Compound; Space group; Theory; Volume [Å³/atom]; observed
alpha′-Ag3In; -; PBEsol; 17.7; volume 17.79 Å³/atom (diffraction)
La2YScO6; P-6m2; PBEsol; 19.3; -
CaGa2SnO6; R-3; SevenNet-0 (machine-learned potential); 13.4; -
CoAg2Cu; R3m; PBEsol; 13.9; -
SrBiAsS6; P312; r2SCAN; 25.9; -
MoCo2Ni; Fmmm; SevenNet-0 (machine-learned potential); 11.8; -
LaSc3As4Te4; Pm; HSE06; 23.8; -
LiBa2AlS4; P21/m; PET-OMat-S (machine-learned potential); 25.4; -
Zn2SeTe; I-42d; r²SCAN+rVV10; 25.1; -
Ca6S5; C2/m; r2SCAN; 25.0; -
Pt2NiCuAl6; Cm; SevenNet-0 (machine-learned potential); 15.4; -
ZnP2; Pna21; r2SCAN; 19.7; ZnP2 (P43212): volume 19.82 Å³/atom (diffraction)